{"compound": "Ga2InBN4", "space_group": "P3m1", "method": "HSE06@PBE", "calculated smallest direct gap [eV]": 1.836}
{"compound": "TiS2 (titanium disulfide)", "space_group": "P6_3mc", "method": "PBE+D3(BJ)", "density of states within about 0.2 eV of the Fermi level [states/eV per atom]": 0.179}
{"compound": "Nb2MoSi6", "space_group": "Immm", "method": "PET-OMat-S (machine-learned potential)", "volume [Å³/atom]": 14}
{"compound": "ZrSnBa2O6", "space_group": "P4/mmm", "method": "SevenNet-0 (machine-learned potential)", "elastic constant C44 [GPa]": 80.86}
{"compound": "ordered In0.25Ga0.25Al0.5N", "space_group": "Pm", "system": "+0.75% (010) biaxial strain", "method": "GGA-PBEsol", "lattice constant a [Å]": 5.292, "lattice constant b [Å]": 3.203, "lattice constant c [Å]": 5.658, "density [g/cm³]": 5.099, "mean distance to the nearest neighbour [Å]": 1.933, "shortest distance from N to its first shell of neighbours [Å]": 1.872}
{"compound": "Al2CS", "space_group": "P3m1", "system": "-1.6% (11-20) biaxial strain", "method": "GGA-PBEsol", "remark": "doubtful: the k-points may have missed a band edge, or a crossing of bands", "electron effective mass [m_e]": 0.36}
{"compound": "MoSnO5", "space_group": "P2_1/m", "method": "DFT-LDA", "remark": "doubtful: the k-points may have missed a band edge, or a crossing of bands", "electron effective mass [m_e]": 2.74}
{"compound": "ZrGe3O8", "space_group": "Pmmm", "method": "GGA-PBE", "calculated band gap [eV]": 0.9}
{"compound": "GeCr2SiS6", "space_group": "R3", "method": "revPBE", "remark": "not the ground state; doubtful: it includes the strain energy of another functional's geometry", "formation energy [eV/atom]": -0.5}
{"compound": "MoAlN2", "space_group": "P-3m1", "method": "GGA-PBE", "volume [Å³/atom]": 9}
{"compound": "δ′-NbN", "space_group": "P63/mmc", "system": "started as P63/mmc", "experimental value": "volume = 10.55 Å³/atom (diffraction)", "method": "GGA-PBE", "volume [Å³/atom]": 11}
{"compound": "hexagonal close-packed ruthenium", "experimental value": "volume = 13.57 Å³/atom (diffraction)", "method": "WC", "volume [Å³/atom]": 13}
{"compound": "ordered Mg0.75Zn0.25O", "space_group": "Cmmm", "method": "rigid-ion Morse (force field)", "energy relative to the P21/m structure [meV/atom]": 0.36}
{"compound": "Sn3Si5", "space_group": "P-43m", "method": "r2SCAN meta-GGA", "bulk modulus [GPa]": 71}
{"compound": "TiO2", "space_group": "P6222", "system": "+1% biaxial strain in the (10-10) plane", "experimental value": "unstrained TiO2 (anatase, I41/amd): smallest direct gap = 3.5 eV", "method": "GFN1-xTB (tight binding)", "calculated smallest direct gap [eV]": 3.162}
{"compound": "MoCu", "space_group": "R-3m", "method": "EAM (force field)", "shear modulus (Hill average) [GPa]": 24.52, "Young's modulus (Hill average) [GPa]": 68.12, "elastic constant C11 [GPa]": 164.0, "elastic constant C12 [GPa]": 89.03, "elastic constant C13 [GPa]": 62.25, "elastic constant C33 [GPa]": 165.3}
{"compound": "ZrHf2GeO8", "space_group": "P2", "method": "revTPSS", "remark": "doubtful: it includes the strain energy of another functional's geometry", "formation energy [eV/atom]": -3.0}
{"compound": "Co11Ru", "space_group": "Pmm2", "system": "-3% (001) biaxial strain", "method": "GGA-PBE", "density of states within about 0.4 eV of the Fermi level [states/eV per atom]": 1.093, "spin polarisation near the Fermi level [%]": -29.45, "largest spin moment on one atom [μB]": 1.678, "mean in-plane stress, positive in tension [GPa]": -13.33}
{"compound": "TiZr2O6", "space_group": "P-3m1", "method": "GGA-PBE", "volume [Å³/atom]": 11}
{"compound": "C (carbon)", "space_group": "Fd-3m", "system": "-1.5% (001) biaxial strain", "experimental value": "unstrained C (diamond, Fd-3m): highest zone-centre phonon = 1332 cm⁻¹ (single crystal, T2g, Raman)", "method": "CHGNet 0.3.0+D3(BJ) (machine-learned potential)", "remark": "without LO-TO splitting", "highest zone-center phonon [cm-1]": 1080}
{"compound": "SnGaMo3Zr3", "space_group": "R3", "system": "under uniaxial strain of +1.5% in the [1-100] direction", "method": "DFT-LDA", "density of states within about 0.2 eV of the Fermi level [states/eV per atom]": 1.054, "energy relative to the unstrained cell [meV/atom]": 0.674, "uniaxial stress, positive in tension [GPa]": 1.735}
{"compound": "SnEuN2", "space_group": "P3m1", "method": "PET-OMat-S (machine-learned potential)", "elastic constant C44 [GPa]": 16.85}
{"compound": "CeO2", "space_group": "I41/amd", "experimental value": "CeO2 (Fm-3m): static permittivity = 26 (bulk)", "method": "GGA-PBEsol", "static dielectric constant": 21}
{"compound": "InSb", "system": "sheet", "method": "GGA-PBE", "lattice constant a [Å]": 4.642, "mean distance to the nearest neighbour [Å]": 2.988, "height between the outermost atoms [Å]": 3.762}
{"compound": "InSc2N3", "space_group": "I4/mmm", "system": "under uniaxial strain of -2.25% in the [001] direction", "method": "GGA-PBE", "volume [Å³/atom]": 12}
{"compound": "zircon-type yttrium phosphate", "system": "with the lattice vectors of LuPO4", "experimental value": "unstrained YPO4 (I41/amd): highest zone-centre phonon = 1058 cm⁻¹ (Raman)", "method": "GGA-PBEsol", "remark": "without LO-TO splitting", "highest zone-center phonon [cm-1]": 1061}
{"compound": "TaTi2ZrSi8", "space_group": "Pmm2", "method": "rSCAN", "formation energy [eV/atom]": -0.5}
{"compound": "Ca2RuO4", "space_group": "Cmce", "system": "+0.75% uniaxial strain along [010]", "method": "GGA-PBEsol", "lattice constant a [Å]": 12.43, "lattice constant b [Å]": 5.275, "lattice constant c [Å]": 5.216, "density [g/cm³]": 4.761, "mean distance to the nearest neighbour [Å]": 2.053, "shortest distance from O to its first shell of neighbours [Å]": 1.917}
{"compound": "ordered Hf0.25Zr0.25Ti0.5O2", "space_group": "I-4", "system": "+2.4% biaxial (001) strain at constant perpendicular cell length", "method": "mBJ", "calculated band gap [eV]": 3.9}
{"compound": "Ge3SSeTe", "space_group": "Cm", "system": "+2.25% shear strain between [010] and [001]", "method": "PBE0@PBE", "calculated smallest direct gap [eV]": 1.470}
{"compound": "SnZrPb2O6", "space_group": "R3m", "system": "P = 5 GPa", "method": "GGA-PBE", "calculated smallest direct gap [eV]": 3.026}
{"compound": "beta-germanium nitride", "space_group": "P6_3/m", "experimental value": "Ge3N4 (phase not stated): formation enthalpy = -65.3 kJ/mol (298 K)", "method": "RPBE", "remark": "doubtful: it includes the strain energy of another functional's geometry", "formation energy [eV/atom]": 0.2}